TM run on AuIn₂SbTe₂ (I-4m2) finished: heat of formation = -0.1 eV/atom
r²SCAN+rVV10 run on In4PAs2Sb (I-4) finished: theoretical direct band gap = 0.217 eV
r²SCAN run on Ga₂Sc₂BN₅ (Imm2) finished: average electron effective mass = 0.31 m₀
HSEsol run on NbMoPt₆Zn₄ (I4/mmm) finished: theoretical VBM–CBM gap = 0.0 eV
r²SCAN run on Ir5Pt (Cmmm), +2% biaxial strain in the (001) plane finished: distance from iridium to the furthest atom in its first coordination sphere = 2.829 Å, lattice strain perpendicular to the (001) planes = -1.659 %
GGA-PBEsol run on YAgNiB₂C (I-4m2) finished: resistivity ρ at 300 K = 36 micro-ohm cm
GGA-PBEsol run on Cs2RbKI4 (Cmmm) finished: bulk modulus = 11 GPa
DFT-LDA run on TiMoSe₄ (P-6m2) finished: theoretical VBM–CBM gap = 0.0 eV
GFN1-xTB (tight binding) run on 2H-NbS₂, (0001)-plane biaxial strain: -1.2% (remark: doubtful: it relaxed to a cell whose proportions differ from the given one's by over 8%) finished: volume = 15 Å3/atom
r²SCAN+SOC run on ZrV₃P₂ (I4mm) finished: density of electronic states g(E) within roughly 0.2 eV on either side of the Fermi level = 0.745 states/eV per atom
r²SCAN+D3(BJ) run on SiSSe (Cmmm), 8 GPa finished: volume = 20 Å3/atom
r²SCAN run on BaMgZnGa₂ (I-4m2), uniaxially strained by +1% along [110] finished: density of electronic states g(E) within roughly 0.2 eV on either side of the Fermi level = 0.417 states/eV per atom, elastic strain energy = 0.539 meV atom⁻¹, uniaxial stress σ (positive in tension) = 0.688 GPa
rev-vdW-DF2 run on Rb₂SrCd₂S₄ (C2/m), (001)-plane biaxial strain: +2% finished: theoretical VBM–CBM gap = 1.5 eV
HSE06+D3(BJ) run on ZrSn₂S₂Se₄ (P3m1), uniaxially strained by -2.4% along [0001] finished: wavenumber of the lowest-lying optical phonon at the Brillouin zone centre (negative if imaginary) = 29.38 cm-1
GGA-PBEsol run on ZnScTlSSe₃ (P1) finished: theoretical direct band gap = 1.190 eV
DFT-LDA run on SrAgO2 (P4/mmm) (remark: without LO-TO splitting) finished: highest phonon wavenumber at q = 0 (without LO–TO splitting) = 596 cm-1
r²SCAN run on Mn2CoAl3 (P4/mmm) finished: net spin moment = 0.9 μ_B/atom
HSE run on Fr2CsRbPt2H4 (Amm2) finished: density = 6.485 g/cc, mean nearest-neighbour distance = 2.270 Å, a = 6.356 Å, cell length b = 6.358 Å, cell parameter along the c axis = 13.41 Å, average nearest-neighbor distance around Fr (CN = 5) = 3.184 Å
r²SCAN+D4 run on antifluorite Mg₂C, (001)-plane biaxial strain: +3% finished: volume = 14 Å3/atom
r²SCAN run on infinite-layer SrCuO2 (P4/mmm), +4.5% shear strain between [110] and [001] (remark: without LO-TO splitting) finished: highest phonon wavenumber at q = 0 (without LO–TO splitting) = 515 cm-1; vs experiment: unstrained SrCuO2 (Cmcm): highest zone-centre phonon = 580 cm⁻¹ (single crystal, polarized far-infrared reflectivity fit)
PBE0 run on AuInSSe (I2₁2₁2₁) (remark: doubtful: this method may have relaxed the cell to another structure than the given one) finished: volume = 26 Å3/atom
rev-vdW-DF2 run on HfTeCl₂ (R3m) finished: reciprocal of the direction-averaged inverse hole effective mass = 0.550 m₀, polycrystalline shear modulus in the Voigt-Reuss-Hill approximation = 20.98 GPa, Young's modulus (Voigt–Reuss–Hill average) = 57.40 GPa, elastic modulus C11 = 120.1 GPa, elastic modulus C12 = 85.37 GPa
WC run on KCuS (Cmcm) finished: average electron effective mass = 0.18 m₀
PET-OMat-S (machine-learned potential) run on Mg4ZnO5 (Immm) finished: polycrystalline shear modulus in the Voigt-Reuss-Hill approximation = 102.6 GPa, Young's modulus (Voigt–Reuss–Hill average) = 251.7 GPa, ν_VRH = 0.226, longitudinal sound velocity vl (polycrystalline) = 8.378 km s⁻¹, S-wave velocity of the polycrystalline material = 4.985 km s⁻¹, Debye temperature derived from elastic moduli = 769.0 K